Simulation summary

H2PbFe2As2O10 [C2/m, monoclinic] (no spin) was studied in PBEsol+U (remark: doubtful: it includes the strain energy of another functional's geometry), where its energy relative to the ferromagnetically initialized state equals 2083 meV per Fe atom. Within PBEsol, TaAl5 [R-3c, rhombohedral] (+2.25% uniaxial strain along [0001], other dimensions held) (remark: doubtful) is found to have a strain energy per atom of 6.620 meV per atom. Within PBEsol, Mg2Zn3O5 [R3m, rhombohedral] (at 1.5 GPa) is found to have a calculated lowest direct band-gap energy E_dir of 1.297 eV. As measured, Zn0.6Mg0.4O (alloy, wurtzite, P63mc) has an optical gap of 4.35 eV (film, 298 K, approximate, excitonic absorption edge, barrier layers, optical transmittance). Within LDA, ZrTiN2 [R-3m] (+1% biaxial strain in the (0001) plane) is found to have an atomic volume of 10.5 Å³/atom. Within r2SCAN, Ge2Si5C5 [Cm, monoclinic] (at 8 GPa) (remark: doubtful: the cells may differ in a second way, such as a distortion that only some of them made, so their differences needn't come from the stated change) is found to have a change in cell volume of -10.85 %. Within r2SCAN, Si3C5 [P-43m, cubic] is found to have an effective mass of electrons of 0.64 m_0. Within r2SCAN+SOC, ThLa [Pm-3m, cubic] is found to have an atomic volume of 34.4 Å³/atom. Within PBE, PtPdGeSi [Pm, monoclinic] (remark: doubtful: it includes the strain energy of another functional's geometry) is found to have a heat of formation of -0.52 eV/atom. B2 CoAl [Pm-3m] was studied in PW91, where its elastic modulus C44 equals 138.2 GPa, its unscreened plasma energy averaged over polarisation directions equals 3.992 eV, its ρ_0λ averaged over transport directions equals 17.05 10⁻¹⁶ Ω m², its Poisson's ratio (Voigt–Reuss–Hill average) equals 0.251, its polycrystalline longitudinal elastic wave velocity v_l equals 7.261 km s⁻¹ and its transverse sound velocity v_t of the polycrystalline aggregate equals 4.187 km s⁻¹. Within PBE, In2AlP2As [P3m1, trigonal] (at 1 GPa) (remark: doubtful) is found to have a static ε_r of 13.6. InPS4 [I-4] was studied in PBE, where its atomic volume equals 26.1 Å³/atom. In the lab, it shows a volume of 23.87 Å³/atom (diffraction). Within rev-vdW-DF2, MoSeTe [P-6m2, hexagonal] (+2.4% biaxial strain in the (0001) plane, other dimensions held) is found to have a mean nearest-neighbour (NN) spacing of 2.657 Å, a shortest bond length from Se to its first coordination sphere of 2.587 Å and a maximum distance from Se to its first-shell neighbors of 2.587 Å. Ti3Sn [Cmcm] (+2% uniaxial strain along [010], other dimensions held) was studied in PBEsol, where its calculated energy gap equals 0.00 eV. Within PBEsol, hexagonal close-packed lanthanum metal (+1.6% biaxial strain in the (0001) plane, other dimensions held) is found to have a mean nearest-neighbour (NN) spacing of 3.664 Å, a shortest bond length from La to its first coordination sphere of 3.664 Å and a maximum distance from La to its first-shell neighbors of 3.725 Å. Within LDA, CdHgTe2 [P3m1, trigonal] (at 4 GPa) (remark: doubtful: the gap is so narrow that the bands may be crossed or inverted) is found to have a calculated energy gap of 0.03 eV. Within Stillinger-Weber (force field), ZnS [P63mc] (+2% biaxial strain in the (0001) plane, other dimensions held) is found to have a strain energy per atom of 7.584 meV per atom and an average of the two in-plane principal stresses (tension taken as positive) of 2.980 GPa.